Task: estimate the PBE0 result for AgTaI6 in C2/m (on the lattice of NaTaI6).
Answer: calculated band gap 1.73 eV

Task: estimate the TPSS result for AgCdPS4 in I-4.
Answer: mean electron mass 0.28 electron masses

Q: What does TM give for InAl5As4P2 in P3m1 (at 6 GPa)?
A: The onset of strong absorption (10 per μm) is 3.031 eV, the reflectance at 589 nm is 29.98 %, the refractive index at 589 nm is 3.420, the extinction coefficient at 589 nm is 0.003, the refractive index at 193 nm is 1.369 and the extinction coefficient at 193 nm is 2.838.

Q: What does PET-OMat-S (machine-learned potential) give for Ti3MnPd4 in P4/mmm?
A: The elastic constant C44 is 38.54 GPa, the Poisson's ratio (Hill average) is 0.393, the longitudinal speed of sound in a polycrystal is 4.870 km/s, the transverse speed of sound in a polycrystal is 2.047 km/s and the elastic Debye temperature is 279.1 K.

Task: estimate the SCAN result for NbW3Se7Te in P3m1.
Answer: density of states within about 0.4 eV of the Fermi level 0.264 states/eV per atom

Q: What does PET-MAD-S 1.6 (machine-learned potential) give for YScGa2N4 in I-4m2 (remark: without LO-TO splitting)?
A: The top optical phonon is 665 cm⁻¹.

Q: What does DFT-r2SCAN give for Zr8Co2N in C2/m (+1.2% uniaxial strain along [010])?
A: The lattice constant a is 16.00 Å, the lattice constant b is 3.333 Å, the lattice constant c is 7.862 Å, the density is 6.854 g/cm³, the mean distance to the nearest neighbour is 2.449 Å and the shortest distance from Zr to its first shell of neighbours is 2.250 Å.

Task: estimate the GFN1-xTB (tight binding) result for Al4NPAs2 in P3m1 (remark: without LO-TO splitting).
Answer: top optical phonon 568 cm⁻¹

Q: What does HSE06+D3(BJ) give for TiSn2NbSe8 in P3m1 (on the lattice of TiSn2NbS8)?
A: The density of states within about 0.4 eV of the Fermi level is 0.193 states/eV per atom.

Task: estimate the PBEsol+D3 result for MgHgTe2 in Pmn2_1 (+1.5% uniaxial strain along [010], other dimensions held).
Answer: calculated band gap 0.64 eV

Q: What does DFT-PBEsol give for FeB2 in P6/mmm?
A: The elastic constant C12 is 234.3 GPa, the elastic constant C13 is 229.2 GPa, the elastic constant C33 is 342.1 GPa, the elastic constant C44 is 146.0 GPa, the largest spin moment on one atom is 0.567 μB and the Poisson's ratio (Hill average) is 0.299.

Task: estimate the DFT-r2SCAN result for IrCo2 in Fd-3m.
Answer: elastic constant C44 117.8 GPa, largest spin moment on one atom 2.102 μB, Poisson's ratio (Hill average) 0.325, longitudinal speed of sound in a polycrystal 5.347 km/s, transverse speed of sound in a polycrystal 2.721 km/s and elastic Debye temperature 395.2 K

Q: What does DFT-r2SCAN give for NbVIr10 in C2/m?
A: The bulk modulus is 348 GPa.

Q: What does MACE-MPA-0 (machine-learned potential) give for Fe2Pt5Ni3 in C2/m (remark: without LO-TO splitting)?
A: The top optical phonon is 207 cm⁻¹.

Q: What does DFT-PBEsol give for TiMnIr in Imma (on the lattice of ZrMnIr)?
A: The density of states within about 0.2 eV of the Fermi level is 1.298 states/eV per atom and the largest spin moment on one atom is 2.422 μB.

Task: estimate the BLYP result for CoCd in P6/mmm (spins parallel).
Answer: density of states within about 0.2 eV of the Fermi level 0.816 states/eV per atom, spin polarisation near the Fermi level -56.12 % and largest spin moment on one atom 1.453 μB

Q: What does HISS give for SrMnZnSb in P4/nmm (remark: not the ground state; doubtful: it relaxed to a cell whose proportions differ from the given one's by over 8%)?
A: The density of states within about 0.2 eV of the Fermi level is 0.351 states/eV per atom, the spin polarisation near the Fermi level is -43.19 % and the largest spin moment on one atom is 4.558 μB.

Task: estimate the N12-SX result for AsOFCl2 in P2_1/c (at 4 GPa).
Answer: calculated band gap 4.86 eV

Task: estimate the GLLB-SC result for Al6Se5S in P3m1 (+3% biaxial strain in the (0001) plane).
Answer: hole mass (harmonic mean over directions) 0.674 m_e

Q: What does rev-vdW-DF2 give for AuInSe2 in R-3m (remark: without LO-TO splitting)?
A: The top optical phonon is 245 cm⁻¹.

Q: What does r2SCAN-L give for CoAl2SO8 in Cmmm (-0.8% biaxial strain in the (001) plane)?
A: The net moment is 0.08 μB per atom.

Q: What does BEEF-vdW give for Ta8Ru3Zn in P4/mmm?
A: The volume is 16.9 Å³ per atom.

Task: estimate the HSE06+D3(BJ) result for PbH3BrClF in Pnma.
Answer: mean electron mass 1.25 electron masses

Q: What does TM give for L12 VRh3 (+1.6% biaxial strain in the (111) plane)?
A: The volume is 13.8 Å³ per atom.
Measurements on unstrained VRh3 (Pm-3m) find a volume of 13.66 Å³/atom (diffraction).